Q: What does PET-OMATPES (a learned potential that was trained on r²SCAN), at its own relaxed structure and not DFT's give for rock-salt rubidium hydride [No. 225]?
A: The volume per atom is 27 Å³ per atom.
When it is measured, the volume is 27.50 Å³/atom (diffraction).